Computed values

formula & space group & case & method & volume [Å³/atom] & experiment \\
\hline
Ti3Cu4 & I4/mmm & +1% uniaxial strain along [001] & DFT (r2SCAN) & 14 & unstrained Ti3Cu4 (I4/mmm): volume = 13.86 Å³/atom (diffraction) \\
Au3GaBi2 & I4/mmm & - & SevenNet-0 (machine-learned potential) & 25 & - \\
TiZr2 & P6/mmm & - & SOGGA & 20 & - \\
CdHg3S3Se & R3m & - & Stillinger-Weber (force field) & 26 & - \\